DFT results

According to PBEsol, TiZnCu2S2Se2 [No. 42] has an incompressibility of 80 GPa.

At the PET-MAD-S 1.6 (machine-learned potential) level, Hg3Zn2Se5 [R3m] shows an incompressibility of 51 GPa.

According to PBEsol, Pd$_{3}$Al [Pm$\bar{3}$m, cubic] has an incompressibility of 192 GPa.

According to PET-OMAD-S+D3(BJ) (machine-learned potential), Zn$_{4}$SbP$_{3}$Cl$_{4}$ [Cm, monoclinic] has an incompressibility of 30 GPa.

According to PET-OMat-S+D3(BJ) (machine-learned potential), Cu$_{2}$CdSiTe$_{4}$ [Ama2, orthorhombic] has an incompressibility of 54 GPa.

At the rVV10 level, C$_{12}$H$_{14}$N$_{4}$O$_{6}$Hg [P$\bar{1}$, triclinic] shows an incompressibility of 17 GPa.

According to r²SCAN, Ba$_{2}$CoZnN [P4/mmm, tetragonal] has an incompressibility of 57 GPa.

According to MACE-MPA-0 (machine-learned potential), Hf4Mn [I4/m] (on the lattice of Ta4Mn) has an incompressibility of 199 GPa.

According to r²SCAN, Ir$_{4}$Cd$_{3}$Si [I4/mmm, tetragonal] has an incompressibility of 199 GPa.

At the rVV10 level, FeBr2 [C2/m] (remark: not the ground state) shows an incompressibility of 26 GPa. As measured, FeBr2 (P-3m1) has a bulk modulus of 21.7 GPa.

At the SevenNet-0+D3(BJ) (machine-learned potential) level, lanthanum gallate [Imma, orthorhombic] shows an incompressibility of 165 GPa. In experiments on LaGaO3 (Pnma), the bulk modulus is 165 GPa (second-order Birch-Murnaghan fit to published V-P data).

At the PET-OMat-S (machine-learned potential) level, ScAlSi$_{2}$ [P$\bar{3}$m1, trigonal] (fixed YAlSi$_{2}$ cell) shows an incompressibility of 57 GPa.